Computed values

## trigonal Cs2AuZn2(0001) surface (space group P3m1)
RPBE results
DFT-RPBE adsorption energy E_ads of H: -0.084 eV
RPBE adsorption energy of CO: -0.26 eV
ΔE_H* − ΔE_CO* from RPBE: 0.18 eV

## monoclinic Mg2Ag5Cd5 (space group C2/m), neutral Mg-site vacancy (V(Mg))
r2SCAN results
total magnetic moment change ΔM upon vacancy formation: 0.00 Bohr magnetons

## cubic PrRh2Pb (space group Fm-3m)
r2SCAN results
remark: 4f moments left out
maximum local magnetic moment: 0.35 Bohr magnetons
μ0M: 0.11 T
magnitude of the spin polarization at the Fermi level: 9 %
magnetic energy difference ΔE = E_other − EFM (lowest-energy other order): 9 meV per magnetic atom

## cubic In3AlP4 (space group P-43m)
HSE06 results
calculated band gap: 2.1 eV
measured: In3AlP4 (alloy, P63mc): band gap 2.05 eV (nanostructure, 300 K, cathodoluminescence)